Ca₂IrO₄ in No. 139 was studied in DFT-LDA, where its minimum optical phonon frequency ω_min at the Γ point (imaginary modes negative) equals -101.8 cm^-1.

Au₂In₂S₃Te in No. 5 was studied in DFT (PBEsol) (remark: doubtful), where its average ε∞ equals 10.31 and its orientationally averaged refractive index in the long-wavelength limit equals 3.212.

Au₂MoPd₉ in No. 139 was studied in r2SCAN meta-GGA, where its average volume per atom equals 15 Å³/atom.

Within SevenNet-0 (machine-learned potential), plutonium trichloride in No. 176 is found to have an average volume per atom of 26 Å³/atom. In the lab, it shows a volume of 24.99 Å³/atom (diffraction).

Co₅Cu₂ in No. 12 was studied in PBEsol+DMFT, where its largest long-lived d-shell local moment in the paramagnetic state equals 1.020 μ_B, its max. instantaneous d moment equals 1.655 μ_B and its quasi-particle mass in units of the bare band mass equals 2.612.

Within PBEsol+U, Tl4MnSnF12 in R-3m (at 6 GPa) is found to have a magnetic moment of 0.2 μB per atom.

Within r2SCAN meta-GGA, Ni₂NpSi₂ in No. 139 is found to have a N(E) within ~0.4 eV of EF of 0.996 states/eV per atom, a degree of spin polarisation around EF of -4.58 % and a max. atomic spin moment ms of 3.378 μ_B.

Within rMS-RPBEl, Cu₂Fe₅V in No. 139 (remark: doubtful: it includes the strain energy of another functional's geometry) is found to have a heat of formation of 0.0 eV/atom.

Within r²SCAN+D3(BJ), carbon diselenide in No. 136 (at p = 1.5 GPa) is found to have an average volume per atom of 26 Å³/atom.

Within HSE06 hybrid DFT, Au3PSe4 in Pmn21 is found to have an average volume per atom of 26 Å³/atom.

Within DFT (PBEsol), MgNi2Al in P63/mmc is found to have a minimum optical phonon frequency ω_min at the Γ point (imaginary modes negative) of 108.7 cm^-1.

BeCaP₂Se₃Te₃ in No. 1 was studied in PET-MAD-S 1.6+D3(BJ) (machine-learned potential), where its heat of formation equals -0.5 eV/atom.